Cu (space group Fm-3m), (223) surface, unreconstructed, vicinal to (111) by LDA on rescaled PBEsol geometries (remark: not checked against measurements) → work function φ 5.00 eV; vs experiment: Cu (fcc, Fm-3m): work function = 4.4 eV (polycrystal)
ruthenium aluminide (RuAl) (space group Pm-3m), (2 2 -1)-oriented surface, unreconstructed, vicinal to (110), lowest-energy edge termination in PBEsol at midway chemical potentials, whose least coordinated atom is Al with 7 neighbours, with 0.5 more Al atoms per period than the crystal and its terraces would have by RPBE on rescaled PBEsol geometries (remark: not checked against measurements) → work function φ 4.47 eV
CuAl intermetallic (space group C2/m), (1 1 1) face, outer planes as cut: Al2/Cu/AlCu/Cu at depths of 0.0/0.8/1.1/1.4 Å, axes: 12.1 × 4.1 × 6.9 Å by rev-vdW-DF2 (remark: not checked against measurements) → work function φ 4.52 eV
Co(0001) under 1.5% of biaxial tension by r2SCAN+rVV10 → work function φ 5.02 eV
one layer of pseudomorphic Al on Ru(0001) by PBEsol (remark: the added element's arrangement is assumed) → work function φ 4.39 eV
zirconium trialuminide (ZrAl3) (space group I4/mmm), (1 0 1) face, outer planes as cut: Al/Al/Al/Al at depths of 0.0/0.5/1.0/1.5 Å, number 2 by rising energy of 2 such terminations, which differ deeper down, axes: 4.0 × 4.0 × 17.3 Å by rev-vdW-DF2 (remark: not checked against measurements) → work function φ 4.22 eV; vs experiment: ZrAl3 (phase not stated): work function = 3.31 eV (1400 K, approximate)
aluminum (Al) (space group Fm-3m), (1 0 0) face, unreconstructed by LDA on rescaled PBEsol geometries (remark: not checked against measurements) → work function φ 4.43 eV; vs experiment: work function = 4.2 eV (fcc, single crystal, (100) face)
tantalum disilicide (TaSi2) (space group P6_422), (10-11) face, outer planes as cut: TaSi/Si/Si/Si at depths of 0.0/0.5/1.1/1.2 Å by r2SCAN+rVV10//rev-vdW-DF2 (remark: not checked against measurements) → work function φ 4.13 eV; vs experiment: TaSi2 (P6222): work function = 4.71 eV (298 K)
Rh2Si (rhodium silicide) (space group Pnma), (0 0 1) face, outer planes as cut: Si/Rh/Rh/Si at depths of 0.0/0.7/1.5/2.1 Å, axes: 5.5 × 3.9 × 7.4 Å by r2SCAN+rVV10//rev-vdW-DF2 (remark: not checked against measurements) → work function φ 4.89 eV
VSi2 (space group P6222), (11-22) surface, outer planes as cut: VSi2/VSi2/VSi/Si at depths of 0.0/0.3/1.5/1.6 Å by r2SCAN+rVV10//rev-vdW-DF2 (remark: not checked against measurements) → work function φ 4.52 eV; vs experiment: VSi2 (P6222): work function = 3.2 eV (298 K)
molybdenum disilicide (MoSi2), (2 1 -1)-oriented surface, C11b structure, unreconstructed, vicinal to (110), third lowest-energy edge termination in PBEsol at midway chemical potentials, whose least coordinated atom is Mo with 5 neighbours, with 1 fewer Si atom per period than the crystal and its terraces would have by RPBE on rescaled PBEsol geometries (remark: not checked against measurements) → work function φ 3.53 eV
Ge-doped Rh(111) with 0.25 ML Ge substituted in the surface layer by RPBE (remark: the added element's arrangement is assumed) → work function φ 4.73 eV
niobium disilicide (NbSi2) (space group P6_422), (10-11) face, outer planes as cut: NbSi/Si/Si2/Si at depths of 0.0/0.5/1.2/1.8 Å by rev-vdW-DF2 (remark: not checked against measurements) → work function φ 4.23 eV; vs experiment: NbSi2 (P6222): work function = 4.34 eV
iridium (Ir) (space group Fm-3m), (4 6 5) face, unreconstructed, vicinal to (111) by PBEsol (remark: not checked against measurements) → work function φ 5.42 eV; vs experiment: Ir (fcc, Fm-3m): work function = 5.3 eV (polycrystal)
NiSi2, (112) surface, fluorite structure, unreconstructed, terrace ending in a whole Si-Ni-Si layer, vicinal to (111), second lowest-energy edge termination in PBEsol at midway chemical potentials, whose least coordinated atom is Si with 5 neighbours, with 1 more Si atom per period than the crystal and its terraces would have by LDA on rescaled PBEsol geometries (remark: not checked against measurements) → work function φ 4.83 eV
tungsten disilicide (WSi2) (space group I4/mmm), (1 0 1) face, outer planes as cut: Si/Si/W/Si at depths of 0.0/1.0/2.0/3.0 Å, axes: 3.2 × 3.2 × 7.9 Å by rev-vdW-DF2 (remark: not checked against measurements) → work function φ 5.71 eV; vs experiment: WSi2 (I4/mmm): work function = 4.7 eV (300 K)
titanium monosilicide (TiSi) (space group Pnma), (1 0 1) face, outer planes as cut: Si/Si/TiSi/Ti at depths of 0.0/0.8/1.2/2.2 Å, axes: 6.5 × 3.6 × 5.0 Å by rev-vdW-DF2 (remark: not checked against measurements) → work function φ 5.12 eV
HfSi (space group Pnma), (111) surface, outer planes as cut: Si/Si/Hf/Si at depths of 0.0/0.4/1.0/1.2 Å, axes: 6.9 × 3.8 × 5.2 Å by RPBE//rev-vdW-DF2 (remark: not checked against measurements) → work function φ 4.48 eV
Au-doped Mo(110) with 0.25 ML Au substituted in the surface layer by r2SCAN+rVV10 (remark: the added element's arrangement is assumed) → work function φ 4.82 eV
iridium monosilicide (IrSi) (space group Pnma), (0 1 1) face, outer planes as cut: Si2/Si2/Ir2/Ir2 at depths of 0.0/1.1/1.9/2.1 Å, axes: 5.6 × 3.3 × 6.3 Å by optB88-vdW//rev-vdW-DF2 (remark: not checked against measurements) → work function φ 4.76 eV; vs experiment: IrSi (Pnma): work function = 5.08 eV (photoemission in UHV)
titanium nitride (TiN) (space group Fm-3m), (3 3 5) face, unreconstructed, vicinal to N-ended (111), second lowest-energy edge termination in PBEsol at midway chemical potentials, whose least coordinated atom is Ti with 3 neighbours, with 1.3 fewer N atoms per period than the crystal and its terraces would have by r2SCAN+rVV10 on rescaled PBEsol geometries (remark: not checked against measurements; run without spin, though a magnetic state lies lower) → work function φ 4.54 eV; vs experiment: TiN (Fm-3m): work function = 3.75 eV
Mo3Al intermetallic (space group Pm-3n), (1 1 0) face, outer planes as cut: Mo2/Mo2/Mo2/Al2 at depths of 0.0/0.9/1.8/2.6 Å by r2SCAN+rVV10//rev-vdW-DF2 (remark: not checked against measurements) → work function φ 4.06 eV
platinum silicide (PtSi) (space group Pnma), (1 0 1) face, outer planes as cut: Si/Si/Si/Si at depths of 0.0/0.7/1.5/2.2 Å, axes: 5.7 × 3.6 × 6.0 Å by rev-vdW-DF2 (remark: not checked against measurements) → work function φ 5.00 eV; vs experiment: PtSi (Pnma): work function = 5.4 eV (300 K)
tungsten (W) (space group Im-3m), (1 1 0) face, unreconstructed by RPBE on rescaled PBEsol geometries (remark: not checked against measurements) → work function φ 4.66 eV; vs experiment: work function = 5.219 eV (single crystal, (110) face, thermionic emission)